DFT results

| Compound | Space group | System | Method | Result | measured |
|---|---|---|---|---|---|
| rhombohedral LuWAs3 | R-3c, #167 | - | DFT (PBEsol) | a 7.168 Å; c lattice constant 13.96 Å; crystallographic density Dx 9.359 g/cm3; average nearest-neighbor distance ⟨dNN⟩ 2.560 Å; shortest As–neighbor distance in the first coordination shell 2.500 Å; distance from As to its farthest first-shell neighbor 2.799 Å | - |
| monoclinic InGa2AlP4 | Pm, #6 | +1.5% biaxial strain in the (010) plane | DFT (PBE) | a 6.983 Å; b 3.939 Å; c lattice constant 6.993 Å; crystallographic density Dx 3.709 g/cm3; average nearest-neighbor distance ⟨dNN⟩ 2.421 Å; shortest Al–neighbor distance in the first coordination shell 2.384 Å | - |
| monoclinic SnPtS4 | P2/m, #10 | +2% biaxial strain in the (100) plane | PBE+D3(BJ) | a 5.136 Å; b 3.701 Å; c lattice constant 6.376 Å; crystallographic density Dx 6.058 g/cm3; average nearest-neighbor distance ⟨dNN⟩ 2.442 Å; shortest Sn–neighbor distance in the first coordination shell 2.578 Å | - |
| CsCl-type TiFe | - | - | DFT (PBEsol) | a 2.912 Å; crystallographic density Dx 6.972 g/cm3; average nearest-neighbor distance ⟨dNN⟩ 2.522 Å | a = 2.976 Å (superlattice lines not definitely detectable, X-ray diffraction), density = 6.5 g/cm³ (298 K, as-cast) |
| stannite Cu2HgSiTe4 | I-42m, #121 | -3.6% biaxial strain in the (001) plane | DFT (PBEsol) | a 5.882 Å; c lattice constant 12.30 Å; crystallographic density Dx 6.759 g/cm3; average nearest-neighbor distance ⟨dNN⟩ 2.556 Å; shortest Hg–neighbor distance in the first coordination shell 2.784 Å; distance from Hg to its farthest first-shell neighbor 2.784 Å | unstrained Cu2HgSiTe4 (stannite, I-42m): a = 6.092, c = 11.831 Å (300 K), density = 6.551 g/cm³ (300 K, X-ray) |
| tetragonal MnRuCo2Pt2Ni2 | P4/mmm, #123 | -1.2% biaxial strain in the (001) plane | DFT (PBE) | a 3.734 Å; c lattice constant 14.63 Å; crystallographic density Dx 12.72 g/cm3; average nearest-neighbor distance ⟨dNN⟩ 2.538 Å; shortest Ru–neighbor distance in the first coordination shell 2.462 Å; distance from Ru to its farthest first-shell neighbor 2.763 Å | - |
| trigonal MgZnSe2 | P3m1, #156 | +0.75% uniaxial strain along [11-20] | DFT (PBE) | a 4.145 Å; c lattice constant 6.776 Å; crystallographic density Dx 4.057 g/cm3; average nearest-neighbor distance ⟨dNN⟩ 2.513 Å; shortest Zn–neighbor distance in the first coordination shell 2.486 Å; distance from Zn to its farthest first-shell neighbor 2.530 Å | - |
| hexagonal close-packed palladium | - | at 4.5 GPa | DFT (r2SCAN) | a 2.722 Å; c lattice constant 4.584 Å; average nearest-neighbor distance ⟨dNN⟩ 2.722 Å; average Pd-site bond length (12 nearest neighbors) 2.751 Å | - |
| Hf2Ti5IrSi8 | Pm | - | DFT (r2SCAN) | a 6.461 Å; b 3.729 Å; c lattice constant 10.04 Å; crystallographic density Dx 6.958 g/cm3; average nearest-neighbor distance ⟨dNN⟩ 2.497 Å; cell angle beta (conventional cell) 91.52 degrees | - |
| hexagonal cadmium(II) fluoride (CdF2) | P6_222, #180 | - | DFT (r2SCAN) | a 6.717 Å; c lattice constant 7.420 Å; crystallographic density Dx 2.584 g/cm3; average nearest-neighbor distance ⟨dNN⟩ 2.122 Å; shortest Cd nearest-neighbor distance 2.122 Å | CdF2 (Fm-3m): density = 6.33 g/cm³ (298 K) |
| tetragonal Cs2NiO2 | I4/mmm, #139 | -0.8% biaxial strain in the (001) plane | DFT (PBEsol) | a 4.318 Å; c lattice constant 13.47 Å; crystallographic density Dx 4.715 g/cm3; average nearest-neighbor distance ⟨dNN⟩ 2.228 Å; shortest Cs–neighbor distance in the first coordination shell 3.046 Å; distance from Cs to its farthest first-shell neighbor 3.070 Å | unstrained Cs2NiO2 (I4/mmm): a = 4.407, c = 13.561 Å (298 K, powder X-ray diffraction) |
| B11 TiAg | P4/nmm | - | DFT (r2SCAN) | a 2.901 Å; c lattice constant 8.161 Å; crystallographic density Dx 7.533 g/cm3; average nearest-neighbor distance ⟨dNN⟩ 2.847 Å | a = 2.903 Å |
| FeB-type YPt | Pnma | +2.4% uniaxial strain along [001] | DFT (r2SCAN) | a 7.046 Å; b 4.430 Å; c lattice constant 5.697 Å; crystallographic density Dx 10.61 g/cm3; average nearest-neighbor distance ⟨dNN⟩ 2.909 Å; shortest Pt–neighbor distance in the first coordination shell 2.891 Å | - |
| trigonal K2NaCl3 | P-3m1, #164 | -0.75% biaxial strain in the (0001) plane | DFT (PBEsol) | a 4.218 Å; c lattice constant 10.59 Å; crystallographic density Dx 2.111 g/cm3; average nearest-neighbor distance ⟨dNN⟩ 2.976 Å; shortest K–neighbor distance in the first coordination shell 3.079 Å; distance from K to its farthest first-shell neighbor 3.082 Å | - |
| tetragonal WMoO6 | P4mm, #99 | at 4.5 GPa | DFT (PBE) | a 5.303 Å; c lattice constant 3.963 Å; crystallographic density Dx 5.598 g/cm3; average nearest-neighbor distance ⟨dNN⟩ 1.818 Å; shortest O–neighbor distance in the first coordination shell 1.718 Å; distance from O to its farthest first-shell neighbor 1.901 Å | - |
| CsFe3F10 | Pma2 | - | PBE+U | a 7.863 Å; b 6.788 Å; c lattice constant 7.356 Å | - |
| tetragonal vanadyl molybdate (VMoO5) | P4/n, #85 | +2.4% biaxial strain in the (001) plane | rev-vdW-DF2 | a 6.752 Å; c lattice constant 4.174 Å; crystallographic density Dx 3.960 g/cm3; average nearest-neighbor distance ⟨dNN⟩ 1.738 Å; shortest V–neighbor distance in the first coordination shell 1.622 Å; distance from V to its farthest first-shell neighbor 1.622 Å | unstrained VMoO5 (P4/n): a = 6.608, c = 4.265 Å (diffraction) |
| orthorhombic ScTaIn2As2 | F222, #22 | +0.75% biaxial strain in the (001) plane | DFT (PBEsol) | a 5.359 Å; b 9.187 Å; c lattice constant 9.302 Å; crystallographic density Dx 8.780 g/cm3; average nearest-neighbor distance ⟨dNN⟩ 2.790 Å; shortest As–neighbor distance in the first coordination shell 2.791 Å | - |
| tetragonal TiVFe2 | P4/mmm, #123 | +1.2% uniaxial strain along [001] | DFT (PBEsol) | a 2.853 Å; c lattice constant 5.859 Å; crystallographic density Dx 7.327 g/cm3; average nearest-neighbor distance ⟨dNN⟩ 2.475 Å; shortest Ti–neighbor distance in the first coordination shell 2.532 Å; distance from Ti to its farthest first-shell neighbor 2.532 Å | - |
| trigonal InGaPSb | P3m1, #156 | - | DFT (PBE) | a 4.290 Å; c lattice constant 7.065 Å; crystallographic density Dx 4.975 g/cm3; average nearest-neighbor distance ⟨dNN⟩ 2.518 Å; shortest Sb–neighbor distance in the first coordination shell 2.657 Å; distance from Sb to its farthest first-shell neighbor 2.868 Å | - |
| trigonal SnNbMoSe6 | P3m1, #156 | at 8 GPa | rev-vdW-DF2 | a 3.466 Å; c lattice constant 17.18 Å; crystallographic density Dx 7.257 g/cm3; average nearest-neighbor distance ⟨dNN⟩ 2.592 Å; shortest Sn–neighbor distance in the first coordination shell 2.630 Å; distance from Sn to its farthest first-shell neighbor 2.637 Å | - |
| tetragonal TaNi2 | I4/mmm, #139 | - | DFT (PBE) | a 3.174 Å; c lattice constant 7.900 Å; crystallographic density Dx 12.45 g/cm3; average nearest-neighbor distance ⟨dNN⟩ 2.600 Å | a = 3.154, c = 7.905 Å (diffraction) |
| cubic niobium(IV) carbide | - | - | DFT (PBEsol) | a 4.448 Å; crystallographic density Dx 7.921 g/cm3; average nearest-neighbor distance ⟨dNN⟩ 2.224 Å | a = 4.462 Å (cubic, X-ray diffraction), density = 7.8 g/cm³ (fcc, pyrolytic deposit) |
| CuMnSb | I-4m2 | +2% uniaxial strain along [110] | DFT (PBEsol) | a 4.266 Å; c lattice constant 5.902 Å; crystallographic density Dx 7.431 g/cm3; average nearest-neighbor distance ⟨dNN⟩ 2.594 Å; shortest Cu–neighbor distance in the first coordination shell 2.594 Å; distance from Cu to its farthest first-shell neighbor 2.594 Å | - |